First-principles data

LiIn₅ (P4/mmm, tetragonal); PET-OMat-S (machine-learned potential); cell volume per atom: 25.0 Å^3/atom
VSi₂ (vanadium disilicide) (Cmcm, orthorhombic); PBEsol+DMFT; largest screened d-shell local moment in the paramagnetic phase: 0.221 μ_B; max. instantaneous d moment: 1.824 μ_B; quasiparticle mass enhancement: 1.217
Ga₅P₄Sb (R3m, rhombohedral), at 3 GPa; HISS+SOC; computed minimum direct energy gap: 0.762 eV
1T-niobium(IV) telluride, -0.5% [11̄00] uniaxial strain; HSE06+D3(BJ) (remark: without LO-TO splitting); highest-frequency Γ mode without LO–TO splitting: 283 cm-1; vs lab value: unstrained NbTe2 (monoclinic distorted 1T, C2/m): highest zone-centre phonon = 254.1 cm⁻¹ (Raman spectroscopy)